1. CuCo [Fd-3m]: PET-OMat-S (machine-learned potential) volume 11.3 Å³/atom
2. Al2BeCSi [P3m1], external pressure of 3 GPa: DFT-PBE volume 14.3 Å³/atom
3. Sn2SeTe [R-3m]: DFT-PBEsol volume 29.3 Å³/atom
4. AlBN2 [Pm], +2.4% biaxial strain in the (001) plane: DFT (LDA) volume 9.3 Å³/atom
5. WTa [P2/m]: EAM (force field) volume 16.8 Å³/atom
6. ZrTiO4 [P-4m2], at 2.5 GPa: PET-OMat-S (machine-learned potential) volume 10.7 Å³/atom
7. α-MgCl2: PET-OMAD-S+D3(BJ) (machine-learned potential) volume 21.0 Å³/atom; vs lab value: volume 21.88 Å³/atom (diffraction)
8. beta-GaN: WC volume 11.4 Å³/atom; vs lab value: GaN (P63mc): volume 11.52 Å³/atom (diffraction)
9. Ge2Bi2Te5 [Cm]: DFT-PBEsol volume 31.3 Å³/atom
10. GeBi2S2Te2 [I-4m2]: PET-MAD-S 1.6 (machine-learned potential) volume 28.2 Å³/atom
11. MnFePtCo [P4mm], -2.4% biaxial strain in the (100) plane: DFT-PBEsol (remark: doubtful) volume 12.2 Å³/atom
12. AlB5P6 [Cm], under uniaxial strain of +1.6% in the [100] direction: PET-OMat-S (machine-learned potential) volume 13.3 Å³/atom